With PET-OMat-S (machine-learned potential), we obtain for 19H-SiC (P3m1) a mean atomic volume of 10.5 Å3/atom. Experiment gives SiC (P3m1) a volume of 10.34 Å³/atom (diffraction).
With r2SCAN, we obtain for ordered Cd0.5Mg0.5Te (P3m1) a mean atomic volume of 34.5 Å3/atom.